formula	space group	case	experiment	method	remark	computed minimum direct band gap [eV]
BaGaGeH	P3m1	-	-	HSE06+D3(BJ)	-	0.718
ordered Mg0.5Zn0.5O	R-3m, #166	(0001) plane strained biaxially by -4.5%	Mg0.5Zn0.5O (alloy, P63mc): band gap = 4.5 eV (film)	GW (G0W0 from PBEsol)	-	5.306
PbSc2B2O7	R32	+1% uniaxial strain along [0001]	-	mBJ	-	5.784
BaPbPI	Pmm2	at 0.5 GPa	-	HSE06	-	1.263
Ba3HfO9Sn2	P4/mmm, #123	+1% strain along [110], no Poisson relaxation	-	HSE06@PBE	-	3.403
ordered CdS0.75Se0.25	Amm2, #38	uniaxial [010] strain of +3%	-	HSE06	-	1.747
Ba2O6SnTi	Amm2, #38	(001) plane strained biaxially by -0.5%	-	PBE	-	2.799
ZrO2	P42/nmc	+3% biaxial strain in the (110) plane	ZrO2 (tetragonal, P42/nmc): smallest direct gap = 5.87 eV (film, nanostructure, 5 nm layers in Al2O3 nanolaminate, Al2O3 absorption subtracted, optical transmission and reflection)	B3LYP	-	5.886
AlGa2InSb4	Pmm2, #25	-	-	GW (G0W0 from PBE)	-	0.703
CdO2Sn	P4/nmm, #129	in the ZnSnO2 lattice	-	LDA	-	0.800
CdO4Sn2Zn	P4mm, #99	-	-	rev-vdW-DF2	doubtful: the gap is so narrow that the bands may be crossed or inverted	0.806
Cd4MgSe2Te3	I-4m2, #119	-	-	HSEsol	-	1.536
Cl2K5PS4	Amm2, #38	in the Ag5PS4Cl2 lattice	-	PBE0@PBE	-	4.294
magnesium orthosilicate	I4/mmm, #139	-	Mg2SiO4 (forsterite, Pnma): optical gap = 7.5 eV (single crystal, onset of absorption, possibly excitonic, band gap may be higher, optical transmission)	HSE06	-	5.929
zircon-type BVO	-	-	-	PBEsol	-	2.607
ordered Si0.5Ge0.5	P3m1, #156	(0001) plane strained biaxially by +1.2%	-	B3PW91	-	1.649